Calculated properties

Formula & Space group & Functional & Result & measured \\
\hline
MgTa₂(P₂O₇)₃ & P2₁/c & r²SCAN shifted to the HSE06 gap & n_∞ 1.68; high-frequency relative permittivity 2.83; n(589 nm) 1.71; optical anisotropy Δn in the long-wavelength limit 0.035; birefringence at a wavelength of 589 nm 0.038; Abbe number (ν_d) 40 & - \\
ThH₂Cl₂ & R3̄m & r²SCAN+rVV10 shifted to the HSE06 gap & n_∞ 2.07; high-frequency relative permittivity 4.30; n(589 nm) 2.14; optical anisotropy Δn in the long-wavelength limit 0.156; birefringence at a wavelength of 589 nm 0.176; Abbe number (ν_d) 23 & - \\
Ag₂MoCl₆ & P1̄ & r²SCAN+U+rVV10 shifted to the HSE06 gap & n_∞ 2.28; high-frequency relative permittivity 5.19; n(589 nm) 2.25; optical anisotropy Δn in the long-wavelength limit 0.336; birefringence at a wavelength of 589 nm 0.641; E_onset (direct absorption, α = 1/μm) 1.29 eV & - \\
RbTcHCl₆ & P1 & r²SCAN+rVV10 shifted to the HSE06 gap & n_∞ 1.95; high-frequency relative permittivity 3.81; n(589 nm) 2.04; optical anisotropy Δn in the long-wavelength limit 0.187; birefringence at a wavelength of 589 nm 0.223; Abbe number (ν_d) 13 & - \\
rutile GeO₂ & - & r²SCAN shifted to the HSE06 gap & n_∞ 1.92; high-frequency relative permittivity 3.67; n(589 nm) 1.94; optical anisotropy Δn in the long-wavelength limit 0.077; birefringence at a wavelength of 589 nm 0.075; Abbe number (ν_d) 51 & refractive index = 2.05 (tetragonal, rutile), electronic permittivity = 4.1 (in the basal plane); GeO2 (hexagonal, P3121): size of the birefringence = 0.04 \\
LiTlSrO₃ & P2₁/m & r²SCAN shifted to the HSE06 gap & n_∞ 2.06; high-frequency relative permittivity 4.23; n(589 nm) 2.15; optical anisotropy Δn in the long-wavelength limit 0.103; birefringence at a wavelength of 589 nm 0.123; E_onset (direct absorption, α = 1/μm) 2.82 eV & - \\
Eu₆PoO₁₂ & R3̄ & r²SCAN shifted to the HSE06 gap & n_∞ 2.20; high-frequency relative permittivity 4.86; n(589 nm) 2.46; optical anisotropy Δn in the long-wavelength limit 0.058; birefringence at a wavelength of 589 nm 0.015; E_onset (direct absorption, α = 1/μm) 2.39 eV & - \\
CaAgF4 & I41/a & r²SCAN shifted to the HSE06 gap & n_∞ 1.67; high-frequency relative permittivity 2.80; n(589 nm) 1.74; optical anisotropy Δn in the long-wavelength limit 0.188; birefringence at a wavelength of 589 nm 0.242; Abbe number (ν_d) 9.1 & - \\
ZnTiO₃ & Cmc2₁ & r²SCAN shifted to the HSE06 gap & n_∞ 2.22; high-frequency relative permittivity 4.94; n(589 nm) 2.30; optical anisotropy Δn in the long-wavelength limit 0.067; birefringence at a wavelength of 589 nm 0.068; Abbe number (ν_d) 21 & - \\
C₂H₆BF₄N₅ & P1̄ & r²SCAN+rVV10 shifted to the HSE06 gap & n_∞ 1.56; high-frequency relative permittivity 2.43; n(589 nm) 1.58; optical anisotropy Δn in the long-wavelength limit 0.262; birefringence at a wavelength of 589 nm 0.280; Abbe number (ν_d) 45 & - \\
CsTl2TaO4 & Imm2 & r²SCAN shifted to the HSE06 gap & n_∞ 1.95; high-frequency relative permittivity 3.80; n(589 nm) 2.01; optical anisotropy Δn in the long-wavelength limit 0.044; birefringence at a wavelength of 589 nm 0.055; Abbe number (ν_d) 22 & - \\
CsKSn₂Bi₂ & P3m1 & r²SCAN+rVV10 shifted to the HSE06 gap & n_∞ 3.89; high-frequency relative permittivity 15.1; n(589 nm) 4.16; optical anisotropy Δn in the long-wavelength limit 0.410; birefringence at a wavelength of 589 nm 1.322; E_onset (direct absorption, α = 1/μm) 0.28 eV & - \\
Na₂AmO₂(BO₃) & Cmcm & r²SCAN shifted to the HSE06 gap & n_∞ 1.84; high-frequency relative permittivity 3.37; n(589 nm) 1.90; optical anisotropy Δn in the long-wavelength limit 0.254; birefringence at a wavelength of 589 nm 0.253; E_onset (direct absorption, α = 1/μm) 2.58 eV & - \\
C₈H₁₄ClNO & P2₁ & r²SCAN+rVV10 shifted to the HSE06 gap & n_∞ 1.69; high-frequency relative permittivity 2.86; n(589 nm) 1.72; optical anisotropy Δn in the long-wavelength limit 0.215; birefringence at a wavelength of 589 nm 0.243; Abbe number (ν_d) 30 & - \\
Rb₂Mg₂BiSb & P4mm & r²SCAN shifted to the HSE06 gap + SOC & n_∞ 2.84; high-frequency relative permittivity 8.05; n(589 nm) 3.52; optical anisotropy Δn in the long-wavelength limit 0.135; birefringence at a wavelength of 589 nm 0.229; E_onset (direct absorption, α = 1/μm) 1.30 eV & - \\
AgPO4 & C2/c & r²SCAN shifted to the HSE06 gap & n_∞ 2.22; high-frequency relative permittivity 4.92; n(589 nm) 2.52; optical anisotropy Δn in the long-wavelength limit 0.353; birefringence at a wavelength of 589 nm 0.405; E_onset (direct absorption, α = 1/μm) 2.49 eV & - \\
Hg₂SiS₄ & I4̄2m & r²SCAN+rVV10 shifted to the HSE06 gap & n_∞ 2.49; high-frequency relative permittivity 6.22; n(589 nm) 2.71; optical anisotropy Δn in the long-wavelength limit 0.029; birefringence at a wavelength of 589 nm 0.046; E_onset (direct absorption, α = 1/μm) 2.42 eV & - \\
natrochalcite-type NaNi₂Mo₂O₁₀H₃ & - & r²SCAN+U shifted to the HSE06 gap & n_∞ 1.96; high-frequency relative permittivity 3.86; n(589 nm) 2.01; optical anisotropy Δn in the long-wavelength limit 0.097; birefringence at a wavelength of 589 nm 0.105; Abbe number (ν_d) 28 & - \\
Si2Te2I & P-1 & r²SCAN+rVV10 shifted to the HSE06 gap & n_∞ 2.56; high-frequency relative permittivity 6.57; n(589 nm) 2.86; optical anisotropy Δn in the long-wavelength limit 0.261; birefringence at a wavelength of 589 nm 0.298; E_onset (direct absorption, α = 1/μm) 2.40 eV & - \\
EuO₂ & C2/m & r²SCAN shifted to the HSE06 gap & n_∞ 2.03; high-frequency relative permittivity 4.13; n(589 nm) 2.10; optical anisotropy Δn in the long-wavelength limit 0.114; birefringence at a wavelength of 589 nm 0.133; Abbe number (ν_d) 17 & - \\
C₉H₆Cd₂Cl₃N₇ & P2₁ & r²SCAN+rVV10 shifted to the HSE06 gap & n_∞ 1.82; high-frequency relative permittivity 3.32; n(589 nm) 1.87; optical anisotropy Δn in the long-wavelength limit 0.329; birefringence at a wavelength of 589 nm 0.384; Abbe number (ν_d) 22 & - \\
K2AgIrCl6 & R-3 & r²SCAN+rVV10 shifted to the HSE06 gap & n_∞ 2.01; high-frequency relative permittivity 4.03; n(589 nm) 2.10; optical anisotropy Δn in the long-wavelength limit 0.022; birefringence at a wavelength of 589 nm 0.024; E_onset (direct absorption, α = 1/μm) 2.87 eV & - \\
KWO(P2O7) & P21/c & r²SCAN+U shifted to the HSE06 gap & n_∞ 1.71; high-frequency relative permittivity 2.92; n(589 nm) 1.74; optical anisotropy Δn in the long-wavelength limit 0.100; birefringence at a wavelength of 589 nm 0.109; Abbe number (ν_d) 35 & - \\
TlCoCl₃ & Pbca & r²SCAN+U shifted to the HSE06 gap & n_∞ 1.94; high-frequency relative permittivity 3.77; n(589 nm) 1.99; optical anisotropy Δn in the long-wavelength limit 0.016; birefringence at a wavelength of 589 nm 0.018; Abbe number (ν_d) 28 & - \\